Simulation summary

With HSE06 hybrid DFT, we obtain for CoTiF6 in #225 (remark: not the ground state) a maximum atom-resolved spin moment of 2.792 μB.

With HSE06@PBE, we obtain for Na2PtO2 in #71 ((001) plane strained biaxially by +2.4%) a calculated minimum vertical band gap of 3.316 eV.

Calculations on Ti4Si3Ge in Fmmm (-2.4% uniaxial strain along [001]) with LAK yield a calculated band gap Eg of 0.00 eV.

Calculations on ScLuO3 in #156 ((0001) plane strained biaxially by +0.8%) with DFT (PBE) yield a calculated band gap Eg of 3.57 eV.

Calculations on HgFeAl4O8 in F-43m with r2SCAN+rVV10 yield a maximum atom-resolved spin moment of 3.605 μB.

Calculations on Mg2PBr in P-6m2 with DFT (PBEsol) (remark: without LO-TO splitting) yield an ω_max(Γ) of 272 cm^-1.

With r2SCAN meta-GGA, we obtain for MoReS3Se in #156 ((0001) plane strained biaxially by +3.6%) (remark: doubtful) a density of electronic states g(E) within roughly 0.4 eV on either side of the Fermi level of 0.378 states/eV per atom and a spin polarization near EF of 40.73 %.

With optB88-vdW, we obtain for 3R-molybdenum ditelluride a min. optical phonon freq. at Γ (imag. as negative) of 113.7 cm^-1.

Calculations on Ca3BN2Br3 in #155 with r2SCAN meta-GGA yield a volume of 24.7 Å³ per atom.

Calculations on rhombohedral perovskite cesium germanium chloride (+1.5% [1-100] uniaxial strain, lateral dimensions fixed) with HSE06@PBE yield a calculated minimum vertical band gap of 2.876 eV.

Calculations on TaNbC2 in P-6 with r2SCAN meta-GGA yield a cell parameter a of 5.306 Å, a lattice parameter c of 6.000 Å, a density of 10.14 g/cc and a nearest-neighbor distance averaged over all atoms of 2.168 Å.

Calculations on MnSe in R-3m (+2% biaxial strain in the (0001) plane) with MACE-MPA-0 (machine-learned potential) yield a strain energy of 4.850 meV/atom and an average in-plane stress (tensile positive) of 1.929 GPa.

With PET-OMat-S (machine-learned potential), we obtain for SnWO5 in Pm (remark: without LO-TO splitting) an ω_max(Γ) of 839 cm^-1.

Calculations on wurtzite beryllium sulfide with WC yield an electron band mass of 0.41 m_0.

With r2SCAN+D3(BJ), we obtain for B1 silver chloride a calculated minimum vertical band gap of 3.610 eV. Experimentally, it has a smallest direct gap of 5.1 eV (roughly, at an unstated temperature, from the absorption edge).

With rev-vdW-DF2, we obtain for Si3C2Sn in P3m1 a density of electronic states g(E) within roughly 0.2 eV on either side of the Fermi level of 0.264 states/eV per atom.